Computed values

AlN in P6_3/mmc; rev-vdW-DF2; atomic volume 15 Å^3/atom [experimental value: AlN (P63mc): volume 10.43 Å³/atom (diffraction)]
ordered CdS0.5Se0.5 in R-3m; optB88-vdW; atomic volume 23 Å^3/atom
VW in Cmmm, (001) biaxial strain, ε = +2%; DFT-PBEsol; atomic volume 15 Å^3/atom
Ti8Mo4CN3 in P-3m1, at a pressure of 16 GPa; DFT-PBEsol; atomic volume 12 Å^3/atom